r2SCAN gives Sc6AgAu5 intermetallic (space group Cmmm) a wavelength of the dip in R(λ) of 510 nm and a reflectance at the dip minimum of 25 %.

r2SCAN+rVV10 predicts that C18H24N4O8S2 (space group P-1) has an electron occupation of the 2p subshell per carbon atom of 2.8, a barycentre of the filled part of the C 2p band referenced to the valence band edge Ev of -4.73 eV, an electron occupation of the 1s subshell per hydrogen atom of 0.6, a barycentre of the filled part of the H 1s band referenced to the valence band edge Ev of -6.12 eV, an electron occupation of the 2p subshell per oxygen atom of 4.9 and a barycentre of the filled part of the O 2p band referenced to the valence band edge Ev of -3.26 eV.

r2SCAN predicts that NiZn2Al6 intermetallic (space group P-62m) has an atomic volume of 15.0 Å³ per atom.

r2SCAN predicts that Mg2In9Sn intermetallic (space group P4/mmm) has an atomic volume of 25.1 Å³ per atom.

r2SCAN predicts that Ni5ZnB2 (space group Immm) has a heat of formation of -0.23 eV/atom.

r2SCAN gives Nb2BC (space group Cmcm) a C11 of 491 GPa, a C12 of 163 GPa, a C13 of 175 GPa, a C22 of 464 GPa, a C23 of 153 GPa and a C33 of 522 GPa.

r2SCAN predicts that HfVFe4 (space group F-43m) has a N_5d(EF) of Hf in states/(eV·Hf atom) of 0.69, a N_3d(EF) of V in states/(eV·V atom) of 1.22 and a N_3d(EF) of Fe in states/(eV·Fe atom) of 0.60.

r2SCAN predicts that Ti(SO4)2 (space group R3) has an average Bader volume of Ti of 6.9 Å^3, an average Bader volume of S of 3.6 Å^3 and an average Bader volume of O of 15.8 Å^3.

r2SCAN predicts that EuV2Al20 intermetallic (space group Fd-3m) has a local magnetic moment on Eu of 6.70 Bohr magnetons.

r2SCAN gives IrCuZn intermetallic (space group P3m1) a heat of formation of -0.06 eV/atom.

r2SCAN predicts that Ni15InAl4 intermetallic (space group P4/mmm) has an atomic volume of 11.3 Å³ per atom.

r2SCAN+rVV10 predicts that C5H3NO5 (space group C2/c) has a theoretical direct band gap of 2.53 eV.

r2SCAN gives RbGa3(SeO3)2F6 (space group P63mc) a C11 of 124 GPa, a C12 of 33.5 GPa, a C13 of 14.6 GPa, a C33 of 41.6 GPa and a C44 of 14.1 GPa.

r2SCAN+rVV10 predicts that the ytterbium zinc antimonide YbZn2Sb2 (space group P-3m1) has a mean imaginary part of the interband dielectric function from 800 to 2500 nm of 7.7.

r2SCAN gives Pd3Se2 (space group R32) a principal component of the electric field gradient at the selenium site of 2.44 ×10²¹ V/m² and a η of the EFG at Se of 0.00.

r2SCAN predicts that Zr4MnCu intermetallic (space group P4/mcc) has a density of states at the Fermi energy of 1.18 per eV per atom.

r2SCAN+rVV10 predicts that C7H6ClNO5 (space group P-1) has an electron occupation of the 2p subshell per nitrogen atom of 1.8, a barycentre of the filled part of the N 2p band referenced to the valence band edge Ev of -7.81 eV, an electron occupation of the 3p subshell per chlorine atom of 5.0 and a barycentre of the filled part of the Cl 3p band referenced to the valence band edge Ev of -2.68 eV.

r2SCAN+rVV10 gives Ba3IrZn intermetallic (space group P21/m) a plasma energy of 2.01 eV, a r.m.s. Fermi speed of 2.94 ×10⁵ m/s, a product of resistivity and mean free path of 38.7 ×10⁻¹⁶ Ω m², an ωp,min of 1.84 eV, a largest principal plasma frequency of 2.24 eV and a best-axis ρλ of 33.2 ×10⁻¹⁶ Ω m².

r2SCAN gives ScNbCo intermetallic (space group C2/m) an average Bader volume of Sc of 11.8 Å^3, an average Bader volume of Nb of 19.3 Å^3 and an average Bader volume of Co of 20.3 Å^3.

r2SCAN gives SrAu3In4 intermetallic (space group P4/mmm) an atomic volume of 24.4 Å³ per atom.

r2SCAN predicts that CmCrPo2O (space group C2/m) has an electron occupation of the 6p subshell per polonium atom of 4.4, a Po 6p-band center vs. EF (occupied states) of -2.66 eV, an electron occupation of the 2p subshell per oxygen atom of 4.8 and an O 2p-band center vs. EF (occupied states) of -5.08 eV.

HSE06 gives C1 Si1 (space group P3m1) a theoretical direct band gap of 3.86 eV and a theoretical Eg^SOC of 2.63 eV. Experiment gives C1 Si1 (3C, F-43m) a smallest direct gap of 6.0 eV (298 K). Experiment gives C1 Si1 (6H, P63mc) a band gap of 3.02 eV (298 K).

r2SCAN predicts that fluorite-type CuAl2 has a modulus of elasticity in shear of 62.2 GPa, a modulus of elasticity in tension of 156 GPa, a Poisson's ratio of 0.26, a crystal density of 4.14 g/cm3, a bulk modulus under hydrostatic loading of 108 GPa and an elastic anisotropy (universal index) of 0.10. Experimentally, CuAl2 (I4/mcm) has a shear modulus of 41.4 GPa (4.2 K, ultrasonic pulse-echo), a Poisson's ratio of 0.34 (4.2 K, ultrasonic pulse-echo) and a density of 4.35 g/cm³. Experimentally, CuAl2 (theta phase, I4/mcm) has a Young's modulus of 109.9 GPa (4.2 K, pulse-echo-overlap ultrasound). Experimentally, CuAl2 (I4/mcm) has a bulk modulus of 117 GPa (powder, equation of state fit).

r2SCAN predicts that Cl1 Er1 O3 Se1 (space group Pnma) has a principal component of the electric field gradient at the selenium site of -36.0 ×10²¹ V/m², a η of the EFG at Se of 0.17, a principal component of the electric field gradient at the chlorine site of 5.62 ×10²¹ V/m², a η of the EFG at Cl of 0.31, a size of the Cl NMR quadrupolar coupling CQ of 11.1 MHz and a max. NQR freq. (Cl) of 5.64 MHz.

r2SCAN+U predicts that Ba3MnSb2O9 (space group C2/c) has an a-axis hole effective mass of 0.63 mₑ.

r2SCAN gives SrIrPtAl2 intermetallic (space group P4/nmm) a CIE 1976 lightness of 82, a color coordinate a* of 0.00, a b* coordinate in CIELAB colour space of 3 and a chroma C* of 3.

r2SCAN gives TiZn2Sn (space group P4/mmm) a worst-axis ρ0λ of 16.3 ×10⁻¹⁶ Ω m².

HSE06 gives C14H16CdN2O6 (space group P21/c) a theoretical direct band gap of 4.85 eV and a theoretical Eg^SOC of 4.84 eV.

r2SCAN+rVV10 predicts that the magnesium cadmium telluride Mg4CdTe5 (space group P3m1) has a me* in the ab plane of 0.17 mₑ and an electron effective mass along [001] of 3.4 mₑ.

r2SCAN+rVV10 predicts that Ge1 Pd1 Te3 (space group C2/m) has an average Pd Bader charge of -0.14 e, an average Ge Bader charge of 0.41 e and an average Te Bader charge of -0.09 e.

r2SCAN predicts that As2 Sb1 Sc4 Se1 (space group P2/m) has a plasma energy of 3.58 eV, a r.m.s. Fermi speed of 6.26 ×10⁵ m/s, a product of resistivity and mean free path of 24.1 ×10⁻¹⁶ Ω m², an ωp,min of 3.46 eV, a largest principal plasma frequency of 3.65 eV and a best-axis ρλ of 23.6 ×10⁻¹⁶ Ω m².

r2SCAN+rVV10 gives Ag1 P2 S6 Sb1 (space group P-1) a C44 of 20.9 GPa, a C55 of 19.4 GPa, a C66 of 11.6 GPa, a C14 of 10.8 GPa, a C15 of 2.4 GPa and a C16 of -0.4 GPa.